{"formula": "Mn3CoTlO8", "sg": "R3m, no. 160", "xc": "r2SCAN+rVV10", "remark": "the magnetic order is undecided", "highest magnetic moment on any atom [μB]": 2.52, "saturation magnetisation μ_0M_s [T]": 0.19, "lowest energy among non-FM spin configurations, referenced to FM [meV per magnetic atom]": 0.0}
{"formula": "GaAgP2Se6", "sg": "P-31c, no. 163", "xc": "an optimally tuned hybrid (PBE-based)", "optimally tuned short-range exact-exchange fraction [%]": 30.4, "position variance ⟨r²⟩ − ⟨r⟩² of the tuning Wannier function [Å²]": 2.59}
{"formula": "Ba3K2S6", "sg": "Pmm2, no. 25", "xc": "r2SCAN+rVV10", "cell volume per atom [Å3/atom]": 30.5}
{"formula": "CuMnSI", "sg": "Cc", "xc": "HSE", "highest magnetic moment on any atom [μB]": 4.28, "saturation magnetisation μ_0M_s [T]": 0.00, "lowest energy among non-FM spin configurations, referenced to FM [meV per magnetic atom]": -46}
{"formula": "Al2LiSbN4", "sg": "Pc, no. 7", "xc": "HSE", "calculated E_g [eV]": 3.59}
{"formula": "AuLiI4", "sg": "P21/c, no. 14", "xc": "optB86b-vdW", "magnetic moment [μ_B/atom]": 0.00}
{"formula": "FeNiAc2O6", "sg": "C2/m, no. 12", "xc": "r2SCAN+U", "E_f [eV/atom]": -2.66}
{"formula": "TaHfNiO6", "sg": "P42nm, no. 102", "xc": "GGA-PBE", "E_f [eV/atom]": -2.37}
{"formula": "Tc2BiLiO6", "sg": "R-3, no. 148", "xc": "r²SCAN", "E_f [eV/atom]": -1.61}
{"formula": "CrBaSe3", "sg": "P63/mmc, no. 194", "xc": "r²SCAN", "magnetic moment [μ_B/atom]": 0.00}
{"formula": "Ta2MgS4", "sg": "C2/m, no. 12", "xc": "r²SCAN", "K_0 [GPa]": 94}
{"formula": "Li5BC2", "sg": "R-3m, no. 166", "xc": "r²SCAN", "magnetic moment [μ_B/atom]": 0.00}
{"formula": "AlNaCs2F6", "sg": "R-3m, no. 166", "xc": "GGA-PBE", "E_f [eV/atom]": -3.15}
{"formula": "LaYSi4", "sg": "I-4m2", "xc": "r²SCAN", "shear modulus μ [GPa]": 33, "modulus of elasticity [GPa]": 87}
{"formula": "Tl3TaSe4", "sg": "I-43m", "xc": "r²SCAN", "density ρ [g/cc]": 7.27, "energy above the lowest-energy combination of other phases [meV atom⁻¹]": -61, "E_coh [eV/atom]": 3.75}
{"formula": "Rb3SbS4", "sg": "Cmc21, no. 36", "xc": "HSE", "calculated smallest direct band-gap energy E_g,dir [eV]": 3.41}
{"formula": "NaGeO5As", "sg": "C2/c, no. 15", "xc": "r²SCAN", "magnetic moment [μ_B/atom]": 0.00}
{"formula": "NiSbP", "sg": "Cc, no. 9", "xc": "HSE", "calculated E_g [eV]": 1.03}
{"formula": "LuYV2O8", "sg": "I-4m2", "xc": "r²SCAN", "magnetic moment [μ_B/atom]": 0.00}
{"formula": "Cs4CaCdSe4", "sg": "I-4", "xc": "HSE06 under pressure (with r2SCAN+rVV10's cells and pressures)", "derivative of the minimum direct HSE06 bandgap with respect to ln V [eV]": -3.90}
{"formula": "chalcopyrite copper indium selenide", "xc": "HSE", "cell volume per atom [Å3/atom]": 24.9, "expt.": "volume = 24.24 Å³/atom (diffraction)"}
{"formula": "Sr(NO2)2", "sg": "P1", "xc": "r²SCAN", "cell volume per atom [Å3/atom]": 15.1}
{"formula": "K2CaSi4", "sg": "R3m", "xc": "HSE", "calculated smallest direct band-gap energy E_g,dir [eV]": 1.81}
{"formula": "MnFe2F6", "sg": "P42/mnm", "xc": "r2SCAN+U", "magnetic moment [μ_B/atom]": 0.00}